DFT results

ordered W₀.₅Mo₀.₅Ru₃ [No. 187], under biaxial strain of -2% in the (0001) plane | DFT (PBEsol) | volume: 13 Å³/atom
NbBa₂YO₆ [No. 123] | MACE-MPA-0 (machine-learned potential) | volume: 16 Å³/atom [measured: NbBa2YO6 (Fm-3m): volume = 14.99 Å³/atom (diffraction)]
ordered Ga₀.₅Al₀.₅P [No. 115] | PET-OMAD-S (machine-learned potential) | volume: 20 Å³/atom
WMoN2 [Pmm2], -0.75% uniaxial strain along [100] | DFT (PBE) | volume: 10 Å³/atom
SnBaO₃ [No. 74] | SCAN | volume: 14 Å³/atom [measured: SnBaO3 (Pm-3m): volume = 13.87 Å³/atom (diffraction)]
AlGaInAs₃ [No. 156] | DFT (PBEsol) | volume: 25 Å³/atom
ordered Sb₂S₁.₅Se₁.₅ [No. 6], under biaxial strain of +2.4% in the (001) plane | PBE+D3(BJ) | volume: 26 Å³/atom
SnPbLi₂ [No. 123] | MACE-MPA-0 (machine-learned potential) | volume: 22 Å³/atom
Si₄CSn₃ [No. 6], [010] axis strained uniaxially by +2% | DFT-LDA | volume: 21 Å³/atom
zinc-blende CdS [F-43m], +0.75% biaxial strain in the (110) plane | Stillinger-Weber (force field) | volume: 25 Å³/atom [measured: unstrained CdS (F-43m): volume = 24.81 Å³/atom (diffraction)]
ordered Hg₀.₅Zn₀.₅S₀.₇₅Se₀.₂₅ [No. 156] | Stillinger-Weber (force field) | volume: 23 Å³/atom
ordered Hg₀.₅Zn₀.₅S [No. 156], under biaxial strain of +2% in the (112̄0) plane | PET-OMat-S (machine-learned potential) | volume: 24 Å³/atom
Sn₄TaS₉Se [No. 156] | PBE+D3(BJ) | volume: 22 Å³/atom
ordered Mg₀.₅Zn₀.₅O [No. 166], [11̄00] axis strained uniaxially by +2% | rigid-ion Morse (force field) | volume: 9 Å³/atom
h-RuZrP | revPBE | volume: 16 Å³/atom
CrNb₄TaN₆ [No. 156], [112̄0] axis strained uniaxially by +1.6% | vdW-DF-cx | volume: 10 Å³/atom
HgAgO [No. 123], P = 2.5 GPa | PW91 | volume: 17 Å³/atom
FeLiS₂O₈ [No. 12], P = 2 GPa | MACE-MPA-0 (machine-learned potential) | volume: 11 Å³/atom
ordered Sn₀.₅Ge₀.₅TiO₄ [No. 143], P = 6 GPa | r2SCAN meta-GGA | volume: 18 Å³/atom
Co₃Rh [No. 36] | SevenNet-0 (machine-learned potential) | volume: 12 Å³/atom
MoTi₃Si₈ [No. 38] | BLYP | volume: 15 Å³/atom
Ti₂TaZrSi₄ [No. 47], under biaxial strain of -1.2% in the (100) plane | DFT (PBEsol) | volume: 15 Å³/atom
ordered Mg₀.₅Cd₀.₅WO₄ [No. 3], [001] axis strained uniaxially by +1.2% | DFT (PBE) | volume: 12 Å³/atom
cubic ZrBaO₃ [No. 221], initial space group Amm2 | DFT (PBEsol) | volume: 15 Å³/atom [measured: volume = 14.73 Å³/atom (diffraction)]